Simulation summary

Task: estimate the r²SCAN result for Ti2AuCu (space group P4mm).
Answer: density of states within about 0.4 eV of the Fermi level 0.535 states/eV per atom

Q: What does PBEsol give for phosphorus at the carbon position (P_C) (site 2 of 3) in Zr2W2C3 (space group R3m) (1 out of 12)?
A: The density of states within about 0.4 eV of the Fermi level is 0.410 states/eV per atom.

Q: What does PBE0@PBE give for ordered Cd0.75Zn0.25S (space group Cm)?
A: The computed band gap is 3.03 eV.

Q: What does MS2 give for Hf3TiO8 (space group I-42m) (remark: doubtful: it includes the strain energy of another functional's geometry)?
A: The energy of mixing from HfO2 and TiO2 in the P42/nmc structure is -23.13 meV/atom.

Task: estimate the PBE result for LaNiGa2(100) surface (space group Cmmm) (film 6.4 angstroms in thickness).
Answer: mean distance to the nearest neighbour 2.602 Å, distance between the film's outermost nuclei 4.493 Å and shortest distance between two atoms 2.363 Å

Task: estimate the PBEsol result for β-MgPd3(111) surface (film 4.5 angstroms in thickness).
Answer: density of states within about 0.2 eV of the Fermi level 0.967 states/eV per atom

Q: What does PBE give for ordered W0.75Mo0.25Si2(010) surface (space group Immm) (film 7.9 angstroms in thickness)?
A: The work function is 4.50 eV.

Q: What does PBE+D3(BJ) give for neutral antisite tellurium on the zinc sublattice (Te_Zn) (site 2 of 2) in ordered Mg0.5Zn0.5Te (space group R3m) (32-atom supercell, referenced to the pure elements) (remark: doubtful: it includes the strain energy of another functional's geometry)?
A: The formation energy is 2.27 eV.

Q: What does r²SCAN give for the (110) surface of NaH (space group Fm-3m) (11.9 Å film)?
A: The ionization potential is 4.30 eV.

Q: What does r²SCAN give for Pb substituting for In in YScInN3 (space group P3m1) (1 in 4)?
A: The lattice constant a is 3.360 Å, the lattice constant c is 8.107 Å, the mean distance from the doped site to its 6 nearest neighbours is 2.445 Å and the change in volume per atom is 2.309 %.

Q: What does r²SCAN give for the (010) surface of In5NP3As (space group Imm2) (6.1 Å film)?
A: The surface energy is 0.77 J/m².

Task: estimate the PBEsol result for C substituting for Ge in SiGe (space group R-3m) (1 in 14).
Answer: substitution energy 1.44 eV

Q: What does PBEsol give for Sn2SiGe3(11-20) surface (space group P3m1) (4.2 Å slab, dangling bonds saturated with H)?
A: The surface energy relative to the bulk and H2 molecules is 0.310 J/m².

Task: estimate the optB86b-vdW result for neutral lithium at an interstitial site (Li_i) in hexagonal diamond Si (36-atom supercell).
Answer: computed widest gap near the Fermi level 0.408 eV and computed gap between filled and empty levels 0.000 eV
Experiment gives undoped Si (4-layer polytype, P63/mmc) a band gap of 1.2 eV (optical transmission).

Q: What does PBEsol give for cadmium at the indium position (Cd_In) (site 2 of 3) in ScIn3O6 (space group R3) (8.33% Cd doping)?
A: The net spin moment of the cell is 0.998 μB and the largest spin moment on one atom is 0.100 μB.

Q: What does PBEsol give for NiSi(010) surface (space group Pmmn) (film 9.8 angstroms in thickness)?
A: The mean distance to the nearest neighbour is 2.311 Å, the distance between the film's outermost nuclei is 8.132 Å and the shortest distance between two atoms is 2.259 Å.

Task: estimate the r²SCAN result for selenium at the arsenic position (Se_As) (site 1 of 2) in B3As2Sb (space group P3m1) (1 out of 8).
Answer: lattice constant a 3.519 Å, lattice constant c 8.557 Å, mean distance from the doped site to its 4 nearest neighbours 2.196 Å and change in volume per atom 0.659 %

Q: What does PET-OMAD-S+D3(BJ) (machine-learned potential) give for ordered Mg0.5Zn2.5Al2N4 (space group C2)?
A: The volume is 12.0 Å³ per atom.

Task: estimate the PBEsol result for the (0001) surface of Zr3CN (space group R-3) (21.1 Å film).
Answer: mean distance to the nearest neighbour 2.225 Å, distance between the film's outermost nuclei 19.55 Å and shortest distance between two atoms 2.083 Å

Task: estimate the HSE06 result for ordered In0.5Al0.5N(110) surface (space group I-42d) (film 6.6 angstroms in thickness).
Answer: computed smallest direct gap 2.526 eV
Measurements on In0.5Al0.5N (alloy, wurtzite, P63mc) find an optical gap of 2.56 eV (film, sputtered on sapphire, degenerate n-type 10^20-10^21 cm-3, Burstein-Moss shifted).

Task: estimate the HSE06@PBE result for ordered AlP0.5As0.5 (space group R3m).
Answer: computed widest gap near the Fermi level 2.071 eV and computed gap between filled and empty levels 2.071 eV

Q: What does r²SCAN give for ordered Sb2S1.5Te0.25Se1.25 (space group Pm)?
A: The hole mass (harmonic mean over directions) is 1.136 m_e.

Q: What does r²SCAN give for Cs2SnBrCl5(100) surface (space group I4mm) (film 11.1 angstroms in thickness) (remark: doubtful: it includes the strain energy of another functional's geometry)?
A: The surface energy is 0.12 J/m².

Q: What does r²SCAN give for HfZrAu3In3 (space group Fmm2)?
A: The density of states within about 0.4 eV of the Fermi level is 0.562 states/eV per atom and the energy of mixing from Zr2Au3In3 and Hf2Au3In3 in the P-4m2 structure is -0.245 meV/atom.